Computed values

Compound  Space group  Case  Method  Calculated band-gap energy [eV]  measured
MnVAsP  P3m1  -  optB86b-vdW  0.0  -
IrAg2CuAl2  P-4m2  -  MS2  0.0  -
beta-gallium selenide  -  under biaxial strain of +1.6% in the (0001) plane  HSEsol  1.2  unstrained GaSe (P63/mmc): band gap = 2.0 eV
ZrS2 (zirconium disulfide)  Fd-3m  -  HSE06@PBE  1.3  ZrS2 (phase not stated): band gap = 1.68 eV (indirect)
GeSb2O6  P-31m  -  r2SCAN  1.9  -
half-Heusler ScPdSb  F-43m  under biaxial strain of +0.75% in the (110) plane  LDA  0.2  unstrained ScPdSb (F-43m): band gap = 0.23 eV
Zr4PdPt3Si4  Pm  -  r2SCAN  0.0  -
tetragonal barium tetrafluorostannate  -  under uniaxial strain of +1% in the [110] direction  HSE06@PBE  4.4  -
ScAlP2  P3m1  at 4 GPa  HSE06  2.5  -
Cu6Hg3As4S12  R3  +1.5% uniaxial strain along [0001], other dimensions held  HSE06  1.1  -
ordered Ge1.5Sn1.5N4  R-3m  under biaxial strain of +1% in the (11-20) plane  HSE06@PBE  1.5  -
Pb2ZrRuO6  P4/mmm  -  HSE06  0.0  -